Calculations on Al4P2AsSb in Pmm2 (-3% biaxial strain in the (010) plane) with DFT (LDA) yield an elastic strain energy of 20.37 meV per atom and a mean in-plane stress (negative in compression) of -4.862 GPa.
With SevenNet-0 (machine-learned potential), we obtain for phenacite-type germanium(IV) nitride ((0001) plane strained biaxially by -1.2%) a cell volume per atom of 12.5 A^3/atom.
Measurements on Ga2O3 (C2/m) find a volume of 10.44 Å³/atom (273 K, diffraction). Calculations on rhombohedral gallia in R3m with MACE-MPA-0 (machine-learned potential) yield a cell volume per atom of 10.6 A^3/atom.
With DFT-PBE, we obtain for trigonal Mg2STe in P3m1 ((11-20) plane strained biaxially by -1.2%) (remark: without LO-TO splitting) an ω_max(Γ) of 342 cm-1.
Calculations on monoclinic Ca2ZnGe3H2 in Pm with DFT-r2SCAN yield an electronic density of states near the Fermi level (within about 0.2 eV) of 0.014 states/eV per atom.
Calculations on Pt5Ni3Ge2Si6 in Pm (-2.4% uniaxial strain along [100]) with DFT-PBE yield an electronic density of states near the Fermi level (within about 0.4 eV) of 0.289 states/eV per atom, an elastic strain energy of 4.428 meV per atom and a uniaxial stress (+ tensile, − compressive) of -4.152 GPa.
Calculations on Ru4Pt2NiAl7 in P4mm (at 12 GPa) with PET-OMat-S (machine-learned potential) yield a cell volume per atom of 12.9 A^3/atom.
With DFT-PBEsol, we obtain for GeSi5 in Pmma (-0.8% uniaxial strain along [010]) a harmonic mean of the directional hole effective masses of 0.199 m_0, an elastic strain energy of 0.650 meV per atom and a uniaxial stress (+ tensile, − compressive) of -1.245 GPa.
Calculations on cubic TiNbRu2 in Fm-3m with DFT-r2SCAN (remark: doubtful) yield an electronic density of states near the Fermi level (within about 0.2 eV) of 0.779 states/eV per atom.
Calculations on rhombohedral GaSbP6 in R3m with DFT-PBEsol yield a lattice parameter a of 7.267 Å, a c of 9.821 Å, a density of 4.185 g/cm^3, a mean nearest-neighbor separation of 2.318 Å, a d_min(Sb–first shell) of 2.596 Å and a distance from antimony to the furthest atom in its first coordination sphere of 2.794 Å.
In experiments on InP (F-43m), the volume is 25.41 Å³/atom (diffraction). With DFT-PBE, we obtain for zinc-blende InP in F-43m a cell volume per atom of 26.5 A^3/atom.
Calculations on orthorhombic GeZrO4 in Cmmm with DFT-PBEsol yield an E_f of -2.52 eV atom⁻¹.